When the (100) face of AlNO4 (I-4, tetragonal) (film thickness 9.2 Å) is calculated with PBE0@PBE, the computed bandgap is 5.58 eV.
When the gallium aluminum phosphide Ga2AlP3 (P3m1, trigonal) is calculated with HSE06@PBE, the computed bandgap is 2.30 eV.
When the (0001) face of yttrium oxide Y2O3 (R-3c, rhombohedral) (film thickness 5.0 Å) is calculated with PBE0@PBE, the computed bandgap is 4.18 eV. When bulk Y2O3 (cubic, Ia-3) is measured, the band gap is 5.6 eV.
We ran LDA on Ta2CN (P4/mmm, tetragonal) and found that its computed bandgap is 0.00 eV.
When the (11-20) face of CuPt-ordered GaAlAs2 (R3m, rhombohedral) (film thickness 4.0 Å) is calculated with HSE06, the computed bandgap is 2.41 eV.
We ran r²SCAN+D4 on a sheet of CdCl2 (R-3m) (1 layer) and found that its computed bandgap is 4.67 eV. Experiment gives bulk CdCl2 (R-3m) a band gap of 6.4 eV (single crystal, near-normal-incidence reflectance).
We ran rev-vdW-DF2 on a sheet of MnTiSe3 (R3m) (3 layers) (remark: not the ground state) and found that its computed bandgap is 0.00 eV.
We ran PBE0@PBE on the (100) face of gallium aluminum nitride GaAlN2 (P-4m2, tetragonal) (film thickness 4.7 Å) and found that its computed bandgap is 3.34 eV.
When a sheet of SnSe2 is calculated with WC, the computed bandgap is 0.72 eV.
When the (100) surface of Si2CN4 (Aea2) (8.3 Å film) is calculated with PBE0@PBE, the computed bandgap is 5.77 eV.
We ran HSE06@PBE on a free-standing 2D crystal of Hf3ZrSSe7 (Cm, monoclinic) (number of layers: 2) and found that its computed bandgap is 1.20 eV.
We ran PBEsol on the (110) face of tetragonal GeS2 (I-42d, tetragonal) (film thickness 7.9 Å) and found that its computed bandgap is 1.93 eV. In the lab, bulk GeS2 (amorphous) shows an optical gap of 3.07 eV.
We ran HSE06@PBE on a free-standing 2D crystal of Ge2Sb2S5 (P-3m1, trigonal) (1L nanosheet) and found that its computed bandgap is 0.97 eV.
We ran PBEsol on HgZnSnS4 (I-4) and found that its computed bandgap is 1.23 eV.
We ran LDA on the (10-10) surface of TiCrP (P-62m) (22.2 Å film) (remark: doubtful) and found that its computed bandgap is 0.00 eV.
We ran HSEsol on NaBeAs (P63/mmc) and found that its computed bandgap is 2.01 eV.
When the cesium rubidium gallium sulfide CsRbGa2S4 (C2, monoclinic) is calculated with PBE+D3, the computed bandgap is 3.04 eV.
When the (100) face of tetragonal HfO2 (film thickness 9.0 Å) is calculated with HSE06@PBE, the computed bandgap is 4.76 eV. Experiment gives bulk HfO2 (monoclinic, P21/c) a band gap of 6.0 eV (approximate).
When the (110) face of body-centered cubic K (film thickness 11.2 Å) is calculated with WC, the computed bandgap is 0.00 eV. In experiments on bulk K (Im-3m), the band gap is 0 eV (a metal, no gap).
When ScCdInC2 (P-4m2) is calculated with PBEsol0, the computed bandgap is 1.63 eV.
When a free-standing 2D crystal of aluminum chloride AlCl3 (C2/m, monoclinic) (1L nanosheet) is calculated with HSE06 (remark: doubtful: the step to a band edge, which was taken from another method's bands, may not hold here), the computed bandgap is 6.99 eV.
When the (11-20) face of Ga2PSb (R3m, rhombohedral) (film thickness 8.3 Å) is calculated with r²SCAN+D3(BJ)-ATM, the computed bandgap is 1.15 eV.
We ran LDA on a (001)-cut slab of manganese telluride MnTe2 (thickness ≈ 8 Å, Sn substituted for the outermost Mn) and found that its computed bandgap is 0.00 eV.
We ran HSEsol on a free-standing 2D crystal of MoSeTe (P63mc, hexagonal) (number of layers: 3) and found that its computed bandgap is 0.50 eV.
We ran HSE06@PBE on a sheet of HfZrO3Te (Pmm2) (2 layers) and found that its computed bandgap is 1.28 eV.
We ran PW91 on A15 Ta3Ge and found that its computed bandgap is 0.00 eV. In the lab, it shows a band gap of 0 eV (A15 (Cr3Si type), a metal, no gap).
When the (0001) face of alpha-Li3Sb (film thickness 16.7 Å) is calculated with PBE, the computed bandgap is 0.75 eV. Experimentally, Li3Sb (hexagonal, P63/mmc) has a band gap of 1.0 eV (n-type photocathode).
We ran HSE06 on the scandium lanthanum iron oxide ScLa2FeO6 (R-3, rhombohedral) (remark: not the ground state) and found that its computed bandgap is 1.38 eV.
When the hafnium zirconium sulfide HfZrS4 (P2/m, monoclinic) is calculated with PBE, the computed bandgap is 0.75 eV.
When Sn2Ge6S3Se5 (Pm, monoclinic) is calculated with HSE06@PBE, the computed bandgap is 1.24 eV.
When the scandium aluminum nitride Sc3AlN4 (C2/m, monoclinic) is calculated with HSEsol, the computed bandgap is 1.25 eV.
When the indium gallium arsenide InGaAs2 (P3m1, trigonal) is calculated with HSE06, the computed bandgap is 0.41 eV. When Ga0.5In0.5As (alloy, F-43m) is measured, the band gap is 0.81 eV.